compound & space group & method & volume [A^3/atom] & observed \\
\hline
rhombohedral bismuth(III) telluride & R-3m, #166 & SevenNet-0+D3(BJ) (machine-learned potential) & 33.5 & volume 33.87 Å³/atom (diffraction) \\